CuMnVO4 (Cmcm): calculated and measured properties

### Volume
| source | value | notes |
|---|---|---|
| PBE+U | 12.12 Å³/atom | calculated |
| hybrid DFT (HSE06) | 11.69 Å³/atom | calculated |
| r2SCANh | 11.45 Å³/atom | calculated |
| DFT (r2SCAN) | 11.39 Å³/atom | calculated |
| r2SCAN+rVV10 | 11.24 Å³/atom | calculated |
| r2SCAN+U+rVV10 | 11.49 Å³/atom | calculated |
| DFT (PBE) | 11.63 Å³/atom | calculated |
| r2SCAN+U | 11.56 Å³/atom | calculated |
| lab | 11.67 Å³/atom | 293 K, diffraction |

### Néel temperature
| source | value | notes |
|---|---|---|
| r2SCAN+U | 20 K | calculated |
| lab | 20 K | for Mn, roughly, of the Mn moments, by magnetic susceptibility and heat capacity |